Computed values

crystal, symmetry, system, functional, calculated bandgap energy [eV], experimental value
tetragonal gallium aluminum nitride GaAl2N3, "I4/mmm, tetragonal", -, DFT-LDA, 2.5, "GaAl2N3 (alloy, P63mc): band gap = 4.87 eV (film, optical transmittance and reflectance)"
orthorhombic CSi, "Pnnm, orthorhombic", at 3 GPa, r2SCAN50, 3.5, "CSi (phase not stated) at ambient pressure: band gap = 2.3 eV (298 K, one of two polymorphs)"
LaSiGe, P6/mmm, -, GGA-PBEsol, 0.0, -
rhombohedral As3GaIn4Sb2, "R3m, rhombohedral", at 6 GPa, HSE12s, 0.0, -